Ca2NI (R-3m, rhombohedral) / PBE / formation energy -1.17 eV per atom
TlCrS2 (P-3m1) / r2SCAN+rVV10 / density 6.49 g/cm³ / energy above competing phases 5 meV/atom / cohesive energy 3.91 eV/atom
La-Ir-Pt compound La3Ir2Pt (R-3c, rhombohedral) / r2SCAN / density 10.75 g/cm³ / cohesive energy 6.25 eV/atom / states at Fermi level 0.672 per eV per atom
U-Au-Cd compound UAu2Cd2 (I4/mmm, tetragonal) / PBE / density 12.40 g/cm³ / cohesive energy 2.86 eV/atom / states at Fermi level 1.01 per eV per atom
CaCu5-type LaNi5 (P6/mmm) / r2SCAN / volume 14.0 Å³ per atom [experimental value: volume = 14.42 Å³/atom (diffraction)]
strontium iron titanium oxide Sr2FeTiO6 (C2/m, monoclinic) / r2SCAN / largest atomic moment 3.90 μB / magnetisation 0.00 T / lead of parallel spins over the best other order -19 meV per magnetic atom
mercury chloride HgCl (I4/mmm, tetragonal) / rev-vdW-DF2 / density 7.04 g/cm³ / energy above competing phases -79 meV/atom [experimental value: density = 7.166 g/cm³ (calomel, 298 K, X-ray cell volume)]
Fe-Mn-Ga compound Fe2MnGa (Cmcm, orthorhombic) / r2SCAN / formation energy -0.10 eV per atom